Sr$_2$CrNpO$_6$ (I4/m) | r2SCAN+U | average volume per atom: 13.4 Å^3/atom
kotulskite (PdTe) (P6$_3$/mmc) | DFT (PBE) | average volume per atom: 22.1 Å^3/atom; vs measured: volume = 21.17 Å³/atom (diffraction)
TiRuGe (P$\bar{6}$2m) | r2SCAN meta-GGA | average volume per atom: 14.9 Å^3/atom
ordered Ta$_{1.5}$Nb$_{1.5}$Au (R32) | r2SCAN meta-GGA | average volume per atom: 17.7 Å^3/atom
NaPdCrF$_6$ (P4$_2$nm) | r2SCAN+U | average volume per atom: 12.8 Å^3/atom
Mg$_3$Ir$_3$Ga$_2$ (P$\bar{4}$m2) | r2SCAN meta-GGA | average volume per atom: 14.8 Å^3/atom
CsBaGaBi$_2$ (Ima2) | r2SCAN+rVV10 | average volume per atom: 40.9 Å^3/atom
PbB$_2$O$_3$F$_2$ (P31m) | r2SCAN meta-GGA | average volume per atom: 10.5 Å^3/atom